Task: estimate the GGA-PBEsol result for Zr4CN3 (R-3m) (+1.2% isotropic strain within the (0001) plane).
Answer: lattice constant a 3.282 Å, lattice constant c 31.49 Å, density 7.104 g/cm³, mean distance to the nearest neighbour 2.297 Å, shortest distance from N to its first shell of neighbours 2.292 Å and longest distance from N to its first shell of neighbours 2.331 Å

Task: estimate the SevenNet-l3i5 (machine-learned potential) result for Cd3HgS3Te (Cm).
Answer: volume 28.8 Å³/atom

Task: estimate the WC result for Sn2CuAuNi4 (Amm2) (uniaxial [100] strain of -0.5%).
Answer: density of states within about 0.2 eV of the Fermi level 0.590 states/eV per atom

Task: estimate the GGA-PBE result for ordered Sn0.5Ge0.5 (F-43m).
Answer: volume 30.0 Å³/atom

Task: estimate the GGA-PBE result for a sheet of Ti2S3Se.
Answer: work function 5.62 eV

Task: estimate the GGA-PBE result for HfTiSiGe (Pmm2).
Answer: density of states within about 0.2 eV of the Fermi level 0.514 states/eV per atom

Q: What does AM05 give for ZnMn6GeC2 (P4/mmm) (uniaxial [001] strain of +1.5%)?
A: The magnetic moment is 0.78 μB/atom.

Q: What does GGA-PBEsol give for L12 Pd3Sn?
A: The volume is 15.7 Å³/atom.
Measurements on Pd3Sn (Pm-3m) find a volume of 15.71 Å³/atom (diffraction).

Q: What does r2SCAN+D3(BJ) give for LiPSe2 (C2/m) (remark: doubtful: the gap is so narrow that the bands may be crossed or inverted)?
A: The computed band gap is 0.10 eV.

Q: What does GGA-PBE give for La2K2Sb2O (Imm2)?
A: The formation energy is -1.29 eV/atom.

Q: What does vdW-DF-cx give for Ti2LaKO6 (Pmm2) (remark: doubtful: it includes the strain energy of another functional's geometry)?
A: The formation energy is -3.47 eV/atom.

Task: estimate the r2SCAN meta-GGA result for ZnCdMg2Se4 (P4/mmm) (-0.75% isotropic strain within the (110) plane).
Answer: volume 20.6 Å³/atom